First-principles data

We ran PET-OMat-S (machine-learned potential) on VW₂CN₂ (space group P3m1, #156) and found that its min. optical phonon freq. at Γ (imag. as negative) is 104.8 cm⁻¹. When LaNaO₂ (space group R3̄m, #166) is calculated with PET-OMAD-S (machine-learned potential), the mean atomic volume is 19.8 Å³/atom. We ran GGA-PBEsol on Pb₃Zr₂O₇ (space group I4/mmm, #139) and found that its formation energy per atom is -2.24 eV/atom. We ran PET-MAD-S 1.6 (machine-learned potential) on ordered Cd₀.₂₅Zn₀.₇₅S₀.₇₅Se₀.₂₅ (space group Cm, #8) (-0.8% (001) biaxial strain) and found that its strain energy per atom is 0.812 meV/atom and its direction-averaged in-plane stress σ_ip (positive for tension) is -0.767 GPa. When ordered InGa₀.₅Al₀.₅O₃ (space group P6̄m2, #187) is calculated with SevenNet-l3i5 (machine-learned potential), the formation energy per atom is -1.99 eV/atom. We ran GFN1-xTB (tight binding) on a two-dimensional crystal of ordered ZrS₀.₂₅Se₁.₇₅ (in-plane strain: +3%, biaxial) and found that its strain energy per atom is 14.48 meV/atom and its avg. in-plane σ_2D (tension > 0) is 1.691 N/m. We ran PW91 on ordered Ta₀.₅Nb₀.₅N (space group Imm2, #44) and found that its formation energy per atom is -1.16 eV/atom. We ran PET-MAD-S 1.6+D3(BJ) (machine-learned potential) on ordered GaSe₀.₅S₀.₅ (space group P3̄m1, #164) and found that its G_H is 21.68 GPa, its Hill Young's modulus E_H is 54.40 GPa, its single-crystal elastic constant C11 is 109.9 GPa, its single-crystal elastic constant C12 is 31.36 GPa, its single-crystal elastic constant C13 is 10.74 GPa and its single-crystal elastic constant C33 is 45.49 GPa. When InSc₂BN₄ (space group P3m1, #156) is calculated with r²SCAN, the density ρ is 4.369 g/cm3, the mean nearest-neighbor separation is 1.910 Å, the length of lattice vector a is 3.392 Å, the lattice parameter c is 10.36 Å and the average distance from the Sc site to its 4 nearest neighbors is 2.068 Å. We ran GGA-PBEsol on rock-salt lead telluride (space group Fm3̄m, #225) (uniaxially strained by +1.2% along [001]) and found that its mean atomic volume is 33.6 Å³/atom. As measured, unstrained PbTe (Fm-3m) has a volume of 33.60 Å³/atom (diffraction). When PdNiGe2 (space group Pmn21) is calculated with MS2 (remark: doubtful: it includes the strain energy of another functional's geometry), the formation energy per atom is -0.40 eV/atom. When Mg₄Zn₃O₇ (space group Cm, #8) (uniaxially strained by +1.5% along [001]) is calculated with GGA-PBEsol, the maximum first-shell Mg–neighbour separation r_max is 2.126 Å and the mean transverse strain ε_trans is -0.323 %. We ran GGA-PBEsol on Sr3ZrTi2O9 (space group P-3m1) (remark: doubtful) and found that its direction-averaged hole mass m_h (harmonic mean) is 1.166 m0. We ran GGA-PBEsol on PbZn₃S₄ (space group P3m1, #156) and found that its direction-averaged hole mass m_h (harmonic mean) is 0.592 m0. When Y₂Sc₂GaN₅ (space group R3m, #160) is calculated with SevenNet-l3i5 (machine-learned potential), the bulk modulus is 179 GPa. We ran vdW-DF-C09 on Ba₂Fe₂OS₂F₂ (space group I4/mmm, #139) and found that its electronic density of states near the Fermi level (within about 0.2 eV) is 0.467 states/eV per atom, its electron spin polarization in an energy window around E_F is -52.60 % and its largest atomic spin magnetic moment is 3.361 Bohr magnetons. We ran GGA-PBEsol on EuGeN₂ (space group P3m1, #156) (uniaxially strained by +1.2% along [11̄00]) (remark: doubtful) and found that its electronic density of states near the Fermi level (within about 0.2 eV) is 0.862 states/eV per atom and its electron spin polarization in an energy window around E_F is 87.33 %. When Ca₂TiVO₆ (space group P4/mmm, #123) is calculated with GGA-PBEsol (remark: doubtful), the density ρ is 4.161 g/cm3, the mean nearest-neighbor separation is 2.043 Å, the length of lattice vector a is 5.374 Å, the lattice parameter c is 3.800 Å and the average distance from the V site to its 6 nearest neighbors is 1.881 Å. When Sc₂Ge₂Te₅ (space group P3̄m1, #164) is calculated with rev-vdW-DF2, the formation energy per atom is -0.69 eV/atom. We ran LDA+U on CdCuF₄ (space group P4/mmm, #123) (remark: not the ground state) and found that its largest atomic spin magnetic moment is 0.644 Bohr magnetons. When CuGaW₂O₈ (space group P2, #3) (uniaxially strained by -2.4% along [001]) is calculated with GGA-PBEsol, the mean atomic volume is 10.6 Å³/atom. When PbVCSn (space group P3m1, #156) (at a pressure of 12 GPa) is calculated with GGA-PBEsol, the calculated energy band gap is 0.00 eV. When cubic BaZrO3 (space group Pm-3m) (started as Amm2) is calculated with rigid-ion Morse (force field), the relative total energy (P63/mmc phase taken as zero) is -95.05 meV/atom. We ran rev-vdW-DF2 on WOSe (space group P-6m2) (-1.5% uniaxial strain along [0001]) and found that its mean transverse strain ε_trans is 0.069 %.